Compound  Symmetry  Case  Theory  Remark  Result  measured
zinc blende GaAs  F-43m, No. 216  neutral As monovacancy, 54 atoms per supercell  PBE  -  mean radial displacement of the defect's first coordination shell (positive outward) -0.127 angstrom; maximum host-atom displacement 0.483 angstrom  -
chalcopyrite ZnGeAs2  I-42d, No. 122  neutral Ge monovacancy, supercell size: 32 atoms, reference: pure elements  MACE-MPA-0+D3(BJ) (machine-learned potential)  -  ΔEf 2.32 eV  -
triclinic Ti2TaVO8  P1, No. 1  -  PBE  -  ρ_calc 5.733 g/cc; ⟨dNN⟩ 1.922 angstrom; lattice parameter along the a axis 4.680 angstrom; cell length b 5.564 angstrom; cell length c 5.574 angstrom; average distance from V to its 6 nearest neighbors 2.004 angstrom  -
tetragonal ordered ZnS0.8Te0.2(100) surface  I-4m2, No. 119  7.8 Å thick  optB86b-vdW  -  EA 3.81 eV  -
orthorhombic ordered Sc0.5Al0.5N  Cmmm, No. 65  neutral Al monovacancy, +1.6% biaxial strain in the (110) plane (cubic {100}), 32-atom supercell  LDA  doubtful  M_tot per cell 0.914 Bohr magnetons  -
rhombohedral ordered Sr0.5Ca0.5Cl2  R-3m, No. 166  -  rev-vdW-DF2  -  direction-averaged hole mass mh (harmonic mean) 1.039 m_0  -
Ta2WPtSi4  Pm  -  PBE  -  average distance from Si to its 6 nearest neighbors 2.596 angstrom  -
cubic Ge(110) surface  Ia-3, No. 206  4.9-Å-thick slab passivated with hydrogen  PBEsol  -  calculated direct band gap 1.461 eV  -
wurtzite AlN(10-10) surface  P6_3mc, No. 186  16.3 Å thick  HSE06@PBE  -  ionization potential (IP) 6.55 eV  AlN (P63mc): ionisation energy = 9.5 eV (air-exposed epitaxial film, unchanged after sputter and anneal, synchrotron ARUPS)
hexagonal NbWS4  P-6m2, No. 187  P on the S site (next to 3 Nb), on 1 of 16 sublattice sites  LDA  -  N(E) within ~0.4 eV of EF 0.392 states/eV per atom  -
cubic YAl2  Fd-3m, No. 227  neutral Al monovacancy, aluminum-rich, 24 atoms/cell  BLYP  doubtful: it includes the strain energy of another functional's geometry  ΔEf 1.63 eV  -
tetragonal NbAs  I4_1md, No. 109  -  r²SCAN  doubtful: it includes the strain energy of another functional's geometry  E_f -0.79 eV per atom  -
monoclinic Al3InGaP3As2  Pm, No. 6  -  PBEsol  -  atomic volume 22.3 Å³ per atom  -
monoclinic WMoSe2Te2  Pm, No. 6  -  rev-vdW-DF2  -  lattice parameter along the a axis 5.902 angstrom; cell length b 3.418 angstrom; cell length c 7.164 angstrom; ρ_calc 8.193 g/cc; ⟨dNN⟩ 2.606 angstrom; ∠(a, c) of the conventional cell 103.7 °  -
orthorhombic PdNiGeSi(010) surface  Pmn2_1, No. 31  11.1 Å thick  PBE  -  N(E) within ~0.2 eV of EF 0.454 states/eV per atom  -
ScGe2SbS5  P3m1  sheet, 1 layer  r²SCAN  doubtful  ionization potential (IP) 6.57 eV  -
monoclinic ordered Hf0.4Zr0.6S2  C2/m, No. 12  -  r2SCAN+D3(BJ)  -  atomic volume 22.6 Å³ per atom  -
Ca2ZnN2  I4/mmm  -  HSE06@PBE  -  calculated band gap 1.84 eV  band gap = 1.6 eV (crystalline Ca2ZnN2, powder)
TiNi2Al3  P-3m1  -  PET-OMat-S (machine-learned potential)  -  atomic volume 13.9 Å³ per atom  -
loellingite FeAs2(100) surface  -  10.5 Å thick  r²SCAN  -  WF 4.86 eV  -
rhombohedral NaCrSe2(11-20) surface  R-3m, No. 166  7.6 Å thick  SevenNet-0 (machine-learned potential)  -  surface formation energy 0.54 J/m²  -
tetragonal GeHf5N8  I-4, No. 82  neutral Hf monovacancy (site 1 of 2), 28 atoms per supercell  r2SCANh  -  calculated width of the largest electronic gap close to EF 1.308 eV; calculated occupied-unoccupied gap 0.728 eV; M_tot per cell 4 Bohr magnetons; maximum site-projected spin moment 0.586 Bohr magnetons  -
TiO2-II(001) surface  Pbcn, No. 60  9.8 Å thick  HSE06  -  calculated band gap 4.03 eV  TiO2 (Pbcn): band gap = 3.18 eV (powder, nanostructure, valence-loss EELS and UV-VIS diffuse reflectance)
tetragonal TlGaSe2(100) surface  I4/mcm, No. 140  3.9 Å thick  MACE-MPA-0 (machine-learned potential)  -  surface formation energy 0.17 J/m²  -
In3P2As  P3m1  (11-20) surface, 8.4 Å film  r²SCAN  -  EA 3.89 eV  -
orthorhombic TiSe(001) surface  Pnma, No. 62  12.5 Å thick  PW91  -  WF 4.03 eV  -
cubic ordered GaSb0.25P0.75  P-43m, No. 215  -  PBEsol  -  bulk modulus K 73 GPa  -
tetragonal LaCuOSe  P4/nmm, No. 129  Sr on the La site, Sr doping level: 25%  PBEsol+D3  -  calculated width of the largest electronic gap close to EF 1.672 eV; calculated occupied-unoccupied gap 0.000 eV  undoped LaCuOSe (P4/nmm): band gap = 2.8 eV (direct)
body-centered cubic W(311) surface  -  5.8 Å thick  PBE  -  WF 4.08 eV  work function = 4.55 eV ((311) face, 300 K, thermionic electron beam method)
orthorhombic Hg2ZnSTe2(010) surface  Imm2, No. 44  8.8 Å thick  HSE06  -  calculated band gap 1.28 eV  -
monoclinic ordered Zr0.2Ti0.8N  C2/m, No. 12  Sn on the Ti site (site 2 of 2), on 1 of 12 sublattice sites  PBEsol  -  N(E) within ~0.4 eV of EF 0.389 states/eV per atom  -
rhombohedral ordered AlP0.4As0.6(11-20) surface  R3m, No. 160  8.0 Å thick  HSE06  -  ionization potential (IP) 5.97 eV  -